C10H8N6 (P21/c): theory against experiment

Volume: calculated: r2SCAN+rVV10 9.53 Å³/atom; PET-MAD-S 1.6+D3(BJ) (machine-learned potential) 9.858 Å³/atom; rVV10 9.674 Å³/atom; r2SCAN+D4 9.735 Å³/atom; HSE06+D3 9.984 Å³/atom; r2SCAN+D3(BJ) 9.652 Å³/atom | experiment: 10.30 Å³/atom (288 K, diffraction)